Formula & Space group & Case & Theory & Volume [Å³/atom] & experiment \\
\hline
CuBe4Al & F-43m, cubic & - & r²SCAN & 9.5 & - \\
Hf2Zr2Al3 & P6/mmm, hexagonal & - & r²SCAN & 19.3 & - \\
LaBiSe & P4/nmm, tetragonal & - & r2SCAN+rVV10 & 29.3 & - \\
CuMg3O4 & I4/mcm, tetragonal & - & r²SCAN & 9.3 & - \\
V20PtSi4C7 & Cmm2, orthorhombic & - & r²SCAN & 11.2 & - \\
NbFeB & P-62m, hexagonal & - & r²SCAN & 11.1 & volume = 11.22 Å³/atom (diffraction) \\
Sr24BiSb7(BO3)8 & P-3m1 & - & r2SCANh & 21.1 & - \\
LiCo5Al6 & P-3m1, trigonal & - & r²SCAN & 11.5 & - \\
HoRuGa3 & Pm-3m, cubic & - & GGA-PBEsol & 16.8 & - \\
MgZnO2 & I4_1/amd, tetragonal & - & r²SCAN & 9.5 & - \\
BaNb2O6 & Pbam & - & HSE & 13.8 & BaNb2O6 (P21/c): volume = 13.86 Å³/atom (diffraction) \\
Mg8Hg24Te32Br & R3m & no spin & r2SCAN+rVV10 & 34.3 & - \\